Crystal & Space group & Case & Method & Calculated minimum vertical band gap [eV] & observed \\
\hline
rhombohedral BaCO₃ & #160 & uniaxial [0001] strain of +4.5%, laterally clamped & r2SCAN & 5.159 & - \\
AlAs & - & P = 4 GPa & GW (G₀W₀@PBE) & 3.402 & AlAs (F-43m) at ambient pressure: smallest direct gap 3.0 eV (approximate) \\
trigonal GaScN₂ & #156 & - & PBE0 & 4.227 & - \\
rutile SnO₂ & - & rutile-type starting structure & HSE06 & 2.728 & band gap 3.6 eV (300 K, optical) \\
hawleyite (CdS) & - & under biaxial strain of +1.5% in the (001) plane & PBE & 0.946 & unstrained CdS (sphalerite, F-43m): band gap 2.42 eV (298 K) \\
inverse perovskite Sr₃NSb & - & - & HSE06@PBE & 1.164 & band gap 1.15 eV (powder, diffuse reflectance) \\
InGaN2 & P3m1 & - & GW (G₀W₀@PBE) & 0.955 & In0.5Ga0.5N (alloy, wurtzite, P63mc): band gap 1.75 eV (film, 295 K, optical absorption) \\
zinc-blende InP & F-43m & at 2 GPa & GW (G₀W₀@PBE) & 1.381 & InP (cubic (-43m), F-43m) at ambient pressure: band gap 1.35 eV \\
CdCl2-type CdBr2 & R-3m & at 1 GPa & HSE06@PBE & 3.965 & CdBr2 (R-3m) at ambient pressure: band gap 4.5 eV \\
wurtzite CdTe & P63mc & - & r2SCAN & 1.300 & CdTe (P63mc): band gap 1.47 eV (film, UV-Vis absorption) \\
tetragonal GaY₃N₄ & #115 & fixed In₃GaN₄ cell & PBEsol & 1.802 & - \\
BN & F-43m & - & PBEsol & 8.800 & BN (hexagonal (h-BN), P63/mmc): smallest direct gap 6.45 eV (film, doped, 300 K, photocurrent excitation spectroscopy) \\
NaCl & - & under biaxial strain of -1.5% in the (001) plane & GW (G₀W₀@PBE) & 8.164 & unstrained NaCl (rock salt, Fm-3m): band gap 8.75 eV (mostly low-temperature values) \\
alpha-B & #166 & under biaxial strain of -1.6% in the (10-10) plane & HSE06@PBE & 2.270 & B (amorphous): smallest direct gap 2.08 eV (298 K, onset of direct absorption, tentative assignment, 0.37 um film, optical absorption) \\
MgO & Fm-3m & at 3 GPa & GW (G₀W₀@PBE) & 7.384 & MgO (magnesia, Fm-3m) at ambient pressure: band gap 7.8 eV \\
BeTe & F-43m & +2% uniaxial strain along [111] & GW (G₀W₀@PBE) & 4.344 & unstrained BeTe (F-43m): smallest direct gap 4.2 eV \\
AlN & - & P = 4 GPa & PBEsol & 4.266 & AlN (2H, P63mc) at ambient pressure: band gap 6.2 eV (300 K) \\
GaP & - & P = 2 GPa & PBEsol & 2.004 & GaP (F-43m) at ambient pressure: smallest direct gap 2.78 eV (E0 end point of the alloy series) \\
In2GaP3 & I-4m2 & - & PBE0@PBE & 2.290 & - \\
half-Heusler MgLiAs & - & P = 5 GPa & HSE03 & 2.842 & - \\
rock salt BaSe & - & P = 4 GPa & rev-vdW-DF2 & 1.908 & BaSe (NaCl structure, Fm-3m) at ambient pressure: smallest direct gap 3.66 eV (2 K, at X) \\
rock-salt BaS & Fm-3m & +1% biaxial strain in the (001) plane & HSE06@PBE & 3.169 & unstrained BaS (NaCl structure, Fm-3m): smallest direct gap 3.94 eV (2 K, at X) \\
trigonal BeMgSe₂ & #156 & - & GLLB-SC & 4.603 & - \\
trigonal AlInPAs & #156 & +1.5% equibiaxial strain in (0001), other strain components zero & HSE06@PBE & 1.804 & - \\
hexagonal BaLiAs & #187 & P = 1.5 GPa & GW (G₀W₀@PBE) & 1.103 & - \\
tetragonal LiKTe & #129 & - & PBEsol & 2.471 & - \\
antifluorite Na2S & Fm-3m & -2% biaxial strain in the (001) plane & LDA & 2.622 & - \\
2H-SiC & #186 & -2.4% axial strain in the [0001] direction & r2SCAN & 4.313 & unstrained SiC (3C, F-43m): smallest direct gap 6.0 eV (298 K) \\
rhombohedral TiBaF₆ & #166 & fixed BaGeF₆ cell & WC & 4.657 & - \\
trigonal PtRb₂C₂ & #164 & +3% equibiaxial strain in (0001), other strain components zero & PBEsol & 0.961 & - \\
rock salt SrS & - & P = 4 GPa & GW (G₀W₀@PBE) & 4.193 & SrS (NaCl type, Fm-3m) at ambient pressure: smallest direct gap 4.83 eV (single crystal, 2 K, direct gap at X point) \\
B1 SrSe & - & under biaxial strain of -1.5% in the (001) plane & optB88-vdW & 2.677 & unstrained SrSe (Fm-3m): smallest direct gap 4.47 eV (single crystal, optical spectra) \\